DFT results

Formula & Symmetry & System & Theory & Result & measured \\
\hline
antiperovskite Mn$_3$ZnC & - & ferromagnetic (111) sheets with alternating magnetization & PBE & ρ$_{calc}$ 7.104 g/cm³; average nearest-neighbor distance 2.073 Å & - \\
Sn$_2$ZnSe$_3$ & I4/mmm & - & PBE & ρ$_{calc}$ 5.771 g/cm³; average nearest-neighbor distance 2.647 Å; length of lattice vector a 4.229 Å; unit-cell parameter c 17.37 Å; average distance from the Sn site to its 6 nearest neighbors 3.025 Å & - \\
Hf$_3$NbO$_8$ & Pmm2 & - & PBE & ρ$_{calc}$ 9.405 g/cm³; average nearest-neighbor distance 2.050 Å; length of lattice vector a 3.587 Å; unit cell dimension b 7.162 Å; unit-cell parameter c 5.199 Å; average distance from the Nb site to its 4 nearest neighbors 2.034 Å & - \\
Ga$_3$PAs$_2$ & P6$_3$mc & - & PBEsol & ρ$_{calc}$ 4.958 g/cm³; average nearest-neighbor distance 2.401 Å; length of lattice vector a 3.936 Å; unit-cell parameter c 19.47 Å & - \\
spinel LiTi$_2$O$_4$ & - & biaxially strained by +1.5% in the (001) plane & PBE & ρ$_{calc}$ 3.628 g/cm³; average nearest-neighbor distance 2.009 Å; shortest center-to-vertex distance in the O coordination polyhedron 2.005 Å; maximum distance from O to its first-shell neighbors 2.030 Å; strain perpendicular to the (001) plane -1.456 % & - \\
InB$_3$N$_4$ & P$\bar{6}$m2 & - & PBE+D3(BJ) & ρ$_{calc}$ 3.536 g/cm³; average nearest-neighbor distance 1.704 Å; length of lattice vector a 2.951 Å; unit-cell parameter c 12.66 Å; average distance from the In site to its 3 nearest neighbors 1.703 Å & - \\
Ba$_2$CaSn$_3$O$_9$ & Cmmm & - & PBEsol & ρ$_{calc}$ 6.608 g/cm³; average nearest-neighbor distance 2.199 Å; length of lattice vector a 5.789 Å; unit cell dimension b 17.31 Å; unit-cell parameter c 4.086 Å; average distance from the Sn site to its 6 nearest neighbors 2.044 Å & - \\
ScInAlN$_3$ & Cm & Cm atomic arrangement with 29% mixed pairs & PBE & ρ$_{calc}$ 4.702 g/cm³; average nearest-neighbor distance 1.985 Å; length of lattice vector a 5.928 Å; unit cell dimension b 10.31 Å; unit-cell parameter c 10.57 Å; angle β between the conventional lattice vectors a and c 90.19 degrees & - \\
KNbSe$_3$ & R3m & - & r²SCAN & ρ$_{calc}$ 4.425 g/cm³; average nearest-neighbor distance 2.631 Å; length of lattice vector a 7.232 Å; unit-cell parameter c 9.170 Å; mean first-shell distance at the Se site 2.384 Å & - \\
Al3GaO6 & R3 & - & PBE & ρ$_{calc}$ 4.500 g/cm³; average nearest-neighbor distance 1.889 Å; length of lattice vector a 4.877 Å; unit-cell parameter c 13.26 Å; average distance from the Al site to its 6 nearest neighbors 1.939 Å & - \\
YGaAl$_2$N$_4$ & Cm & - & PBEsol & ρ$_{calc}$ 4.486 g/cm³; average nearest-neighbor distance 1.939 Å; length of lattice vector a 12.03 Å; unit cell dimension b 3.285 Å; unit-cell parameter c 5.681 Å; angle β between the conventional lattice vectors a and c 117.6 degrees & - \\
CuAg & Pm$\bar{3}$m & - & PBEsol & ρ$_{calc}$ 10.16 g/cm³; average nearest-neighbor distance 2.630 Å; length of lattice vector a 3.037 Å; average distance from the Ag site to its 8 nearest neighbors 2.630 Å & CuAg (amorphous): density = 9.75 g/cm³ (metallic glass) \\
Pt$_2$Cu$_3$ & P$\bar{3}$m1 & - & r²SCAN & ρ$_{calc}$ 12.83 g/cm³; average nearest-neighbor distance 2.475 Å; length of lattice vector a 4.144 Å; unit-cell parameter c 5.056 Å; mean first-shell distance at the Cu site 2.699 Å & - \\
Fe$_2$CoSi & P4/mmm & - & PBE & ρ$_{calc}$ 7.393 g/cm³; average nearest-neighbor distance 2.445 Å; length of lattice vector a 3.458 Å; unit-cell parameter c 3.733 Å; average distance from the Si site to its 12 nearest neighbors 2.511 Å & - \\
NiSi & Pmmn & - & PBE & ρ$_{calc}$ 6.155 g/cm³; average nearest-neighbor distance 2.354 Å; length of lattice vector a 3.032 Å; unit cell dimension b 3.275 Å; unit-cell parameter c 4.716 Å; shortest interatomic distance involving Ni 2.354 Å & a = 3.027 Å (powder XRD, on the paper's own axes); NiSi (Pnma): density = 5.93 g/cm³ \\
TlInH$_2$O$_2$ & Amm2 & - & rev-vdW-DF2 & ρ$_{calc}$ 6.261 g/cm³; average nearest-neighbor distance 1.451 Å; length of lattice vector a 4.025 Å; unit cell dimension b 3.884 Å; unit-cell parameter c 11.98 Å; mean first-shell distance at the Tl site 2.510 Å & - \\
Zr$_7$V & P$\bar{6}$m2 & - & PBEsol & ρ$_{calc}$ 6.669 g/cm³; average nearest-neighbor distance 3.015 Å; length of lattice vector a 3.171 Å; unit-cell parameter c 19.72 Å; average distance from the Zr site to its 12 nearest neighbors 3.141 Å & - \\
BaSrV$_2$O$_6$ & P$\bar{6}$m2 & - & PBEsol & ρ$_{calc}$ 5.449 g/cm³; average nearest-neighbor distance 2.105 Å; length of lattice vector a 5.652 Å; unit-cell parameter c 4.658 Å; average distance from the V site to its 6 nearest neighbors 1.925 Å & - \\
BaLu$_2$Ti & P$\bar{6}$m2 & - & PBEsol & ρ$_{calc}$ 7.838 g/cm³; average nearest-neighbor distance 3.138 Å; length of lattice vector a 3.394 Å; unit-cell parameter c 11.37 Å; average distance from the Ti site to its 12 nearest neighbors 3.223 Å & - \\
TaNb$_6$C$_7$ & P$\bar{6}$m2 & - & PBE & ρ$_{calc}$ 8.392 g/cm³; average nearest-neighbor distance 2.274 Å; length of lattice vector a 3.056 Å; unit-cell parameter c 20.13 Å; average distance from the C site to its 6 nearest neighbors 2.276 Å & - \\
diamond-cubic Ge & Fd-3m & - & PBEsol & ρ$_{calc}$ 5.286 g/cm³; average nearest-neighbor distance 2.456 Å; length of lattice vector a 5.673 Å; average distance from the Ge site to its 4 nearest neighbors 2.456 Å & density = 5.32 g/cm³ (diamond, 298 K), a = 5.646 Å (diamond, 300 K) \\
In2AlSb3 & P3m1 & - & PBEsol & ρ$_{calc}$ 5.277 g/cm³; average nearest-neighbor distance 2.745 Å; length of lattice vector a 4.504 Å; unit-cell parameter c 22.28 Å; average distance from the Sb site to its 4 nearest neighbors 2.768 Å & - \\
Hf$_2$TiO$_6$ & Immm & - & PBEsol & ρ$_{calc}$ 9.080 g/cm³; average nearest-neighbor distance 2.113 Å; length of lattice vector a 3.526 Å; unit cell dimension b 4.962 Å; unit-cell parameter c 10.47 Å; average distance from the Ti site to its 8 nearest neighbors 2.109 Å & - \\
TaCuAl2 & I4/mmm & - & PBE & ρ$_{calc}$ 7.944 g/cm³; average nearest-neighbor distance 2.695 Å; length of lattice vector a 3.811 Å; unit-cell parameter c 8.589 Å; average distance from the Cu site to its 12 nearest neighbors 2.812 Å & - \\